{"compound": "trigonal KTlO2", "space_group": "P-3m1", "method": "MS2", "volume [Å³/atom]": 16}
{"compound": "tetragonal YGe2TaO8", "space_group": "I-4", "method": "DFT (PBEsol)", "static dielectric constant": 22}
{"compound": "tetragonal CdHgZn2S4", "space_group": "I-42m", "method": "WC", "volume [Å³/atom]": 22}
{"compound": "monoclinic Na2ZnSnSe2S2", "space_group": "C2", "method": "DFT (PBEsol)", "remark": "doubtful", "mean electronic relative permittivity": 5.308, "long-wavelength refractive index (mean over directions)": 2.304}
{"compound": "WVSiGe", "space_group": "Pmm2", "method": "PET-OMAD-S (machine-learned potential)", "remark": "without LO-TO splitting", "highest zone-center phonon [cm-1]": 420}
{"compound": "orthorhombic AsAlNP", "space_group": "P2221", "method": "DFT (PBEsol)", "formation energy [eV/atom]": -0.1}
{"compound": "SrLiZn", "space_group": "P4/nmm", "method": "AM05", "volume [Å³/atom]": 27}
{"compound": "orthorhombic CsTlCaBrI3", "space_group": "Imm2", "method": "MACE-MPA-0 (machine-learned potential)", "remark": "without LO-TO splitting", "highest zone-center phonon [cm-1]": 187}
{"compound": "triclinic AlSeCl7", "space_group": "P1", "system": "at 8 GPa", "method": "r²SCAN+D3(BJ)", "lattice constant a [Å]": 5.764, "lattice constant b [Å]": 7.518, "lattice constant c [Å]": 8.847, "density [g/cm³]": 3.169, "mean distance to the nearest neighbour [Å]": 2.124, "shortest distance from Se to its first shell of neighbours [Å]": 2.141}
{"compound": "tetragonal Zr4W", "space_group": "I4/m", "method": "DFT (PBEsol)", "calculated band gap [eV]": 0.0}
{"compound": "triclinic BeZnIBr3", "space_group": "P1", "method": "DFT (LDA)", "remark": "doubtful: it includes the strain energy of another functional's geometry", "energy of mixing from BeZnI4 and BeZnBr4 in the I222 structure [meV/atom]": 4.859}
{"compound": "rhombohedral Hf2AlC", "space_group": "R-3m", "system": "in the unit cell of Hf2GaC", "method": "DFT (PBEsol)", "calculated band gap [eV]": 0.0}
{"compound": "tetragonal Na2GeN2", "space_group": "I4/mmm", "system": "(100) plane strained biaxially by +1.5%", "method": "DFT (r2SCAN)", "lowest optical phonon at the zone centre (negative if imaginary) [cm⁻¹]": 104.7}
{"compound": "monoclinic Tl2Ga2S3Se", "space_group": "Cm", "method": "rVV10", "remark": "without LO-TO splitting", "highest zone-center phonon [cm-1]": 339}
{"compound": "hexagonal hafnium disilicide", "space_group": "P6222", "method": "rVV10", "density of states within about 0.2 eV of the Fermi level [states/eV per atom]": 0.366}
{"compound": "rhombohedral Cd5ZnSSe5", "space_group": "R3", "system": "(0001) plane strained biaxially by +1%, remaining dimensions unchanged", "method": "PET-OMAD-S (machine-learned potential)", "energy relative to the unstrained cell [meV/atom]": 1.959, "mean in-plane stress, positive in tension [GPa]": 1.167}
{"compound": "tetragonal LaAuSb2", "space_group": "P4/nmm", "method": "PET-OMat-S (machine-learned potential)", "remark": "without LO-TO splitting", "highest zone-center phonon [cm-1]": 144}
{"compound": "tetragonal K2BaSrSb2", "space_group": "P-4m2", "method": "SCAN+rVV10", "hole mass (harmonic mean over directions) [m_e]": 1.177}
{"compound": "HgHI", "space_group": "P1", "method": "HSE06+D3(BJ)", "volume [Å³/atom]": 28}
{"compound": "Ti3W2", "space_group": "R-3m", "method": "SevenNet-0 (machine-learned potential)", "volume [Å³/atom]": 16}
{"compound": "tetragonal HfAlSe", "space_group": "P4/nmm", "method": "MACE-MPA-0 (machine-learned potential)", "bulk modulus [GPa]": 91}
{"compound": "monoclinic nitrogen dioxide", "system": "at 2 GPa", "method": "HSE06+D3", "remark": "without LO-TO splitting", "highest zone-center phonon [cm-1]": 1941, "experiment": "NO2 (Im-3) at ambient pressure: highest zone-centre phonon = 1724 cm⁻¹ (Raman)"}
{"compound": "orthorhombic ordered Sn0.25Ge0.125Si0.625", "space_group": "Pmm2", "method": "mBEEF", "hole mass (harmonic mean over directions) [m_e]": 0.169}
{"compound": "CdHfO3", "space_group": "R-3", "system": "+0.8% biaxial strain in the (10-10) plane", "method": "hybrid DFT (HSE06)", "volume [Å³/atom]": 13}